Q: What does MACE-MPA-0+D3(BJ) (machine-learned potential) give for AlB7N8 (Cmm2) (-1% uniaxial strain along [100]) (remark: doubtful: it relaxed to a cell whose proportions differ from the given one's by over 8%)?
A: The volume per atom is 10.3 Å^3/atom.

Task: estimate the DFT-LDA result for ordered GaSb0.8As0.2 (R3m, rhombohedral).
Answer: volume per atom 26.7 Å^3/atom

Q: What does rev-vdW-DF2 give for rock salt ZrN (Fm-3m, cubic) (uniaxial strain ∥ [001]: +1.5%)?
A: The volume per atom is 12.3 Å^3/atom.
Measurements on unstrained ZrN (Fm-3m) find a volume of 11.99 Å³/atom (diffraction).

Q: What does GGA-PBEsol give for Ta2NbCo9 (P4/mmm, tetragonal) (at p = 5 GPa)?
A: The volume per atom is 11.4 Å^3/atom.

Q: What does PET-OMat-S+D3(BJ) (machine-learned potential) give for LiAgCl2 (R3m, rhombohedral)?
A: The volume per atom is 22.6 Å^3/atom.

Task: estimate the PET-OMAD-S (machine-learned potential) result for zinc blende AlP (F-43m, cubic) (uniaxial strain ∥ [110]: +0.8%).
Answer: volume per atom 20.5 Å^3/atom

Task: estimate the GGA-PBEsol result for ScMn4Al8 (I4/mmm, tetragonal) (uniaxial strain ∥ [100]: +0.5%).
Answer: volume per atom 14.0 Å^3/atom
Experimentally, unstrained ScMn4Al8 (I4/mmm) has a volume of 14.99 Å³/atom (diffraction).

Q: What does r²SCAN give for Mo?
A: The volume per atom is 15.7 Å^3/atom.
When it is measured, the volume is 15.59 Å³/atom (diffraction).